compound & space group & system & functional & remark & highest zone-center phonon [cm⁻¹] & experimental value \\
\hline
wurtzite AlN & - & biaxial ε∥ = +3%, (0001) plane & r2SCAN & without LO-TO splitting & 719 & AlN (F-43m): highest zone-centre phonon = 646 cm⁻¹ (film, infrared spectroscopic ellipsometry) \\
LiCs3BrICl2 & P4/mmm & - & PET-OMat-S (machine-learned potential) & without LO-TO splitting & 125 & - \\
YNb intermetallic & #187 & - & PBEsol & without LO-TO splitting & 153 & - \\
PdPtNi2 intermetallic & #10 & - & EAM (force field) & without LO-TO splitting & 272 & - \\
indium gallium aluminum phosphide (In3Ga2AlP6) & #156 & - & GFN1-xTB (tight binding) & without LO-TO splitting & 387 & - \\
tin silicide (SnSi3) & #156 & - & LDA & without LO-TO splitting & 461 & - \\
ThPdSn & F-43m & on the lattice of ThNiSn & PBEsol & without LO-TO splitting & 166 & - \\
hcp Cu & - & - & vdW-DF-cx & without LO-TO splitting & 281 & - \\
sodium tantalum niobium oxide (Na2TaNbO6) & #225 & - & SevenNet-l3i5 (machine-learned potential) & without LO-TO splitting & 917 & - \\
Au3Pb & Fm-3m & - & PBEsol & without LO-TO splitting & 99 & - \\
GaSb-I & - & +3% biaxial (001) strain at constant perpendicular cell length & SevenNet-0 (machine-learned potential) & without LO-TO splitting & 167 & unstrained GaSb (zinc blende, F-43m): highest zone-centre phonon = 225.6 cm⁻¹ (Raman scattering) \\
perovskite-type Sc3BIn & - & - & PBEsol & without LO-TO splitting & 453 & - \\
In2TeSe & R3m & - & PBE+D3 & without LO-TO splitting & 208 & - \\
Ga5P3As2 & #160 & - & PBE & without LO-TO splitting & 361 & - \\
cadmium zinc sulfide (CdZnS2) & #160 & - & Stillinger-Weber (force field) & without LO-TO splitting & 449 & - \\
beryllium mercury zinc telluride (Be3Hg2ZnTe6) & #156 & - & PET-MAD-S 1.6 (machine-learned potential) & without LO-TO splitting & 481 & - \\
HfSiO4 & #65 & - & MACE-MPA-0 (machine-learned potential) & without LO-TO splitting & 834 & HfSiO4 (I41/amd): highest zone-centre phonon = 1018 cm⁻¹ (Raman spectroscopy) \\
Cu4InBi intermetallic & #187 & - & PET-OMat-S (machine-learned potential) & without LO-TO splitting & 168 & - \\
antifluorite Mg2Pb & - & - & PBE & without LO-TO splitting & 194 & - \\
indium aluminum oxide (InAlO3) & #140 & at the lattice parameters of YAlO3 & SevenNet-0 (machine-learned potential) & without LO-TO splitting & 712 & - \\
Ca2CuO2Br2 & - & sheet, +1.6% biaxial strain in its plane & LDA & without LO-TO splitting & 622 & - \\
In2PAs & #156 & +3% biaxial (0001) strain at constant perpendicular cell length & PET-OMat-S+D3(BJ) (machine-learned potential) & without LO-TO splitting & 300 & - \\
AgAu4Sn intermetallic & #187 & - & PET-OMat-S (machine-learned potential) & without LO-TO splitting & 132 & - \\
K2Ag2SeTe & #99 & +2.4% uniaxial deformation along [001], cell otherwise fixed & PBE & without LO-TO splitting & 127 & - \\